DFT results

formula  symmetry  system  theory  cell volume per atom [Å^3/atom]  experimental value
ordered NiGe0.5Si0.5  Pmc21, No. 26  +3% biaxial strain in the (001) plane  DFT (LDA)  12.6  -
ZnMnTe2  Pmmm, No. 47  +1.5% biaxial strain in the (010) plane  optB88-vdW  24.3  -
Ga2AlP3  P3m1  -  MACE-MPA-0+D3(BJ) (machine-learned potential)  20.2  -
nickel monoboride (NiB)  P63/mmc, No. 194  -  MACE-MPA-0 (machine-learned potential)  8.4  NiB (Cmcm): volume 8.02 Å³/atom (diffraction)
Lu2Co12P7  P-6, No. 174  -  DFT-PBE  11.8  -
Mn4CoP  P4/mcc, No. 124  -  DFT-PBE  10.9  -
magnesium germanium nitride (MgGeN2)  R3m, No. 160  +1% biaxial strain in the (0001) plane  DFT (LDA)  11.9  -
Cu4SnSiO8  P2/m  -  MACE-MPA-0 (machine-learned potential)  10.7  -